We ran DFT-r2SCAN on LiTi2O4 spinel (remark: the magnetic order is undecided) and found that its largest atomic magnetic moment is 0.22 Bohr magnetons, its magnetization is 0.10 T, its absolute DOS spin polarization at EF is 24 % and its energetic preference for ferromagnetism over the lowest-lying alternative ordering is 0.0 meV per magnetic atom.
We ran DFT-r2SCAN on CsNa4Ba (F-43m, #216) and found that its largest atomic magnetic moment is 0.14 Bohr magnetons, its magnetization is 0.00 T and its absolute DOS spin polarization at EF is 0.00 %.
When 1T-Li2NiO2 is calculated with r2SCAN+U, the largest atomic magnetic moment is 1.69 Bohr magnetons, the magnetization is 0.00 T and the energetic preference for ferromagnetism over the lowest-lying alternative ordering is -1 meV per magnetic atom.
We ran DFT-r2SCAN on Cu5Al9TiS20 (Cm, #8) (remark: the magnetic order is undecided) and found that its largest atomic magnetic moment is 0.13 Bohr magnetons, its magnetization is 0.00 T, its absolute DOS spin polarization at EF is 1 % and its energetic preference for ferromagnetism over the lowest-lying alternative ordering is 0.0 meV per magnetic atom.
We ran r2SCAN+rVV10 on TiNb2 (P-3m1, #164) (remark: the magnetic order is undecided) and found that its largest atomic magnetic moment is 0.76 Bohr magnetons, its magnetization is 0.00 T, its absolute DOS spin polarization at EF is 0.00 % and its energetic preference for ferromagnetism over the lowest-lying alternative ordering is -2 meV per magnetic atom.
We ran r2SCAN+U on CuFeO2 (I-42d, #122) and found that its largest atomic magnetic moment is 3.65 Bohr magnetons, its magnetization is 0.00 T and its energetic preference for ferromagnetism over the lowest-lying alternative ordering is -175 meV per magnetic atom. As measured, CuFeO2 (delafosite, R-3m) has an ordered moment of 4.4 μB (for Fe). As measured, CuFeO2 (delafossite, rhombohedral, R-3m) has a saturation moment per atom of 1.25 μB (powder, in a saturating field, 8 K, pulsed-field magnetization).
When Mn3PtO6 (Cmmm, #65) is calculated with r2SCAN+U, the largest atomic magnetic moment is 4.23 Bohr magnetons, the magnetization is 1.22 T, the absolute DOS spin polarization at EF is 68 % and the energetic preference for ferromagnetism over the lowest-lying alternative ordering is 27 meV per magnetic atom.
We ran r2SCAN+U on RbFeF6 (R-3, #148) and found that its largest atomic magnetic moment is 2.51 Bohr magnetons, its magnetization is 0.00 T and its energetic preference for ferromagnetism over the lowest-lying alternative ordering is -1 meV per magnetic atom.
We ran DFT-r2SCAN on Gd2MnN2 (I4/mmm, #139) and found that its largest atomic magnetic moment is 6.93 Bohr magnetons, its magnetization is 1.63 T, its absolute DOS spin polarization at EF is 75 % and its energetic preference for ferromagnetism over the lowest-lying alternative ordering is -96 meV per magnetic atom.
When MnTiO4 (Pmc21, #26) is calculated with r2SCAN+U, the largest atomic magnetic moment is 2.66 Bohr magnetons, the magnetization is 0.54 T and the energetic preference for ferromagnetism over the lowest-lying alternative ordering is 1.5 meV per magnetic atom.
When Cu(BF4)F (P4/n) is calculated with r2SCAN+U+rVV10, the largest atomic magnetic moment is 0.81 Bohr magnetons, the magnetization is 0.00 T and the energetic preference for ferromagnetism over the lowest-lying alternative ordering is -48 meV per magnetic atom.
When V2SiO4 (Imma, #74) is calculated with r2SCAN+U, the largest atomic magnetic moment is 2.17 Bohr magnetons, the magnetization is 0.00 T and the energetic preference for ferromagnetism over the lowest-lying alternative ordering is -268.4 meV per magnetic atom.